Ta3Cu2 (I4/mmm) (at 4 GPa) was studied in r²SCAN (remark: without LO-TO splitting), where its highest zone-center phonon frequency equals 211 cm⁻¹. Within HSE06, WCo3Al2 (P4/mmm) (remark: without LO-TO splitting) is found to have a highest zone-center phonon frequency of 432 cm⁻¹. Ca4BiTe2I (I4/mmm) was studied in LDA (remark: without LO-TO splitting), where its highest zone-center phonon frequency equals 185 cm⁻¹. Within HSE06, L12 CrPd3 (remark: not the ground state; without LO-TO splitting) is found to have a highest zone-center phonon frequency of 205 cm⁻¹. Within HISS, NbGe2 (I4/mmm) (remark: without LO-TO splitting) is found to have a highest zone-center phonon frequency of 228 cm⁻¹. Within N12, FrCs3I4 (Cmmm) (remark: without LO-TO splitting) is found to have a highest zone-center phonon frequency of 58 cm⁻¹. Within PBEsol, YSc3GaN5 (R3m) (remark: without LO-TO splitting) is found to have a highest zone-center phonon frequency of 636 cm⁻¹. GaAlB2P4 (Amm2) (on the lattice of GaAlB2As4) was studied in SevenNet-l3i5 (machine-learned potential) (remark: without LO-TO splitting), where its highest zone-center phonon frequency equals 552 cm⁻¹. Within LDA, AuSeCl (P-1) (remark: without LO-TO splitting) is found to have a highest zone-center phonon frequency of 327 cm⁻¹. Within PBEsol, TaCu5 (Cmmm) (remark: without LO-TO splitting) is found to have a highest zone-center phonon frequency of 228 cm⁻¹. Lu2Mn3NiGa4 (C222) was studied in HSE06 (remark: not the ground state; doubtful; without LO-TO splitting), where its highest zone-center phonon frequency equals 276 cm⁻¹. SrCu2Te2 (I4/mmm) (-2.4% uniaxial strain along [100]) was studied in PET-MAD-S 1.6+D3(BJ) (machine-learned potential) (remark: without LO-TO splitting), where its highest zone-center phonon frequency equals 156 cm⁻¹. Ti3Pt (Pm-3n) (+1.5% shear strain between [001] and [110]) was studied in r²SCAN (remark: without LO-TO splitting), where its highest zone-center phonon frequency equals 309 cm⁻¹. Within HSE06, Ca3AlO (Pm-3m) (-1% uniaxial strain along [110]) (remark: doubtful: the k-mesh, or the interpolation on it, may be too coarse; without LO-TO splitting) is found to have a highest zone-center phonon frequency of 289 cm⁻¹. Within r²SCAN, Bi2O2S (Pnnm) (+1% uniaxial strain along [001], other dimensions held) (remark: without LO-TO splitting) is found to have a highest zone-center phonon frequency of 543 cm⁻¹. wolframite-type NiWO4 (-3% biaxial strain in the (100) plane) was studied in PBEsol (remark: not the ground state; without LO-TO splitting), where its highest zone-center phonon frequency equals 837 cm⁻¹. In the lab, unstrained NiWO4 (wolframite, monoclinic P2/c) shows a highest zone-centre phonon of 890 cm⁻¹ (powder, Raman spectroscopy). Within r²SCAN, Ga4AlBN6 (R3) (at 4 GPa) (remark: without LO-TO splitting) is found to have a highest zone-center phonon frequency of 818 cm⁻¹. Zn7S4Te3 (R3m) was studied in r²SCAN (remark: without LO-TO splitting), where its highest zone-center phonon frequency equals 330 cm⁻¹. Cd2Zn2SeTe3 (P3m1) was studied in r²SCAN (remark: without LO-TO splitting), where its highest zone-center phonon frequency equals 215 cm⁻¹. CdHg3Te4 (Amm2) (+3.6% shear strain between [001] and [100]) was studied in r²SCAN (remark: without LO-TO splitting), where its highest zone-center phonon frequency equals 142 cm⁻¹. AgSnSb (P3m1) was studied in PBEsol (remark: without LO-TO splitting), where its highest zone-center phonon frequency equals 134 cm⁻¹. Within r²SCAN, Sr4BiTe2Br (I4/mmm) (remark: without LO-TO splitting) is found to have a highest zone-center phonon frequency of 127 cm⁻¹. Within PET-OMAD-S (machine-learned potential), Rb2AuCuS2 (C2/m) (remark: without LO-TO splitting) is found to have a highest zone-center phonon frequency of 398 cm⁻¹. GaB2P2Sb (P3m1) (at 10 GPa) was studied in PBEsol (remark: without LO-TO splitting), where its highest zone-center phonon frequency equals 781 cm⁻¹. Within BEEF-vdW, TaIrPtZn (I-4m2) (remark: without LO-TO splitting) is found to have a highest zone-center phonon frequency of 192 cm⁻¹. Within PET-OMat-S (machine-learned potential), LaGaAl (P63/mmc) (remark: without LO-TO splitting) is found to have a highest zone-center phonon frequency of 319 cm⁻¹. Pb2VO4 (I4/mmm) was studied in PBEsol (remark: without LO-TO splitting), where its highest zone-center phonon frequency equals 525 cm⁻¹. Within PBEsol, Ir2Cd3 (P-3m1) (on the lattice of Ir2In3) (remark: without LO-TO splitting) is found to have a highest zone-center phonon frequency of 220 cm⁻¹. MgPb2Sn2S5 (Imm2) was studied in r²SCAN (remark: without LO-TO splitting), where its highest zone-center phonon frequency equals 267 cm⁻¹. Within r²SCAN, In3Al5P6Sb2 (R3m) (remark: without LO-TO splitting) is found to have a highest zone-center phonon frequency of 448 cm⁻¹. Within PET-MAD-S 1.6 (machine-learned potential), Ag2SnSTe2 (P3m1) (remark: without LO-TO splitting) is found to have a highest zone-center phonon frequency of 200 cm⁻¹. AlSe (R-3m) (on the lattice of AlTe) was studied in LDA (remark: without LO-TO splitting), where its highest zone-center phonon frequency equals 423 cm⁻¹.